First-principles data

orthorhombic Cs5GeSbAs2 (Pnma) was studied in HSE06 hybrid DFT, where its volume equals 44.5 Å³ per atom.
orthorhombic Cu2Pt4SiB2S10 (Pmna) was studied in r2SCAN meta-GGA, where its volume equals 17.2 Å³ per atom.
Within r2SCAN meta-GGA, NaTaVCo2Sb3 (P3m1) is found to have a volume of 20.2 Å³ per atom.
monoclinic Hf5MoN6 (C2/m) was studied in r2SCAN meta-GGA, where its volume equals 11.4 Å³ per atom.
Within r2SCAN meta-GGA, hexagonal Zr5Al4 (P63/mcm) is found to have a volume of 19.9 Å³ per atom.
LuBi3O6 (P21/c) was studied in r2SCAN meta-GGA, where its volume equals 15.3 Å³ per atom.
Within r2SCAN meta-GGA, LiMgB3C3 (P6322) is found to have a volume of 8.7 Å³ per atom.
FeVO4 (I41md) was studied in r2SCAN+U, where its volume equals 10.1 Å³ per atom. In experiments on FeVO4 (Cmcm), the volume is 11.86 Å³/atom (diffraction).
Within r2SCAN meta-GGA, Ca3GaO (Pm-3m) is found to have a volume of 21.7 Å³ per atom.
Within r2SCAN meta-GGA, cubic Pb3MgS4 (I-43m) is found to have a volume of 24.5 Å³ per atom.
Within r2SCAN meta-GGA, hexagonal CaLaAs2 (P63/mmc) is found to have a volume of 28.3 Å³ per atom.
tetragonal palladium(II) sulfide (P42/mmc) was studied in r2SCAN meta-GGA, where its volume equals 18.9 Å³ per atom. When PdS (P42/m) is measured, the volume is 17.07 Å³/atom (diffraction).
monoclinic NaWO2N (C2/c) was studied in r2SCAN+rVV10, where its volume equals 14.6 Å³ per atom.
orthorhombic NbIrGe (Pnma) was studied in r2SCAN+rVV10, where its volume equals 15.5 Å³ per atom. In experiments on NbIrGe (Pnma), the volume is 15.52 Å³/atom (diffraction).
monoclinic PtAl4 (C2/m) was studied in r2SCAN meta-GGA, where its volume equals 16.9 Å³ per atom.
Within r2SCAN+rVV10, orthorhombic indium(I) iodide (Cmcm) is found to have a volume of 36.0 Å³ per atom. When it is measured, the volume is 37.20 Å³/atom (diffraction).
BaInP (Pnma) was studied in r2SCAN meta-GGA, where its volume equals 30.4 Å³ per atom.
rhombohedral Na2Zn11Al6 (R-3m) was studied in DFT (PBEsol), where its volume equals 16.3 Å³ per atom.
monoclinic NaLaAl4Si4 (P2/m) was studied in r2SCAN meta-GGA, where its volume equals 21.6 Å³ per atom.
Within r2SCAN+rVV10, cubic IrPS (P213) is found to have a volume of 15.1 Å³ per atom.
monoclinic Ga2TeSe2 (Cc) was studied in r2SCAN+rVV10, where its volume equals 27.0 Å³ per atom. Experimentally, Ga2TeSe2 (I41md) has a volume of 28.26 Å³/atom (diffraction).
Mg3Te2Se (Cc) was studied in HSEsol, where its volume equals 30.5 Å³ per atom.
ScNb2CN2 (P-3m1) was studied in r2SCAN meta-GGA, where its volume equals 11.1 Å³ per atom.
Ca3(BO3)2 (R-3c) was studied in r2SCAN meta-GGA, where its volume equals 11.5 Å³ per atom. Experiment gives Ca3(BO3)2 (R-3c) a volume of 11.60 Å³/atom (diffraction).
monoclinic CsK2Fe8Te8 (Cm) was studied in r2SCAN meta-GGA, where its volume equals 28.4 Å³ per atom.
monoclinic Zr5Al2AsN (C2/c) was studied in r2SCAN meta-GGA, where its volume equals 17.9 Å³ per atom.
cubic La2O3 (Ia-3) was studied in r2SCAN meta-GGA, where its volume equals 18.4 Å³ per atom. Experiment gives it a volume of 18.62 Å³/atom (diffraction).
cubic Sn4Bi3 (I-43d) was studied in r2SCAN+rVV10, where its volume equals 30.0 Å³ per atom.
AgTe3 (I4/mmm) was studied in r2SCAN meta-GGA, where its volume equals 28.9 Å³ per atom. Experimentally, AgTe3 (R3m) has a volume of 28.44 Å³/atom (diffraction).
Within r2SCAN meta-GGA, Ta16CuGa7C4 (R3m) is found to have a volume of 14.8 Å³ per atom.
tetragonal Mg2GaAsN4 (I-4) was studied in r2SCAN meta-GGA, where its volume equals 11.8 Å³ per atom.
monoclinic ZrTe2S (P21/m) was studied in r2SCAN+D4, where its volume equals 28.0 Å³ per atom.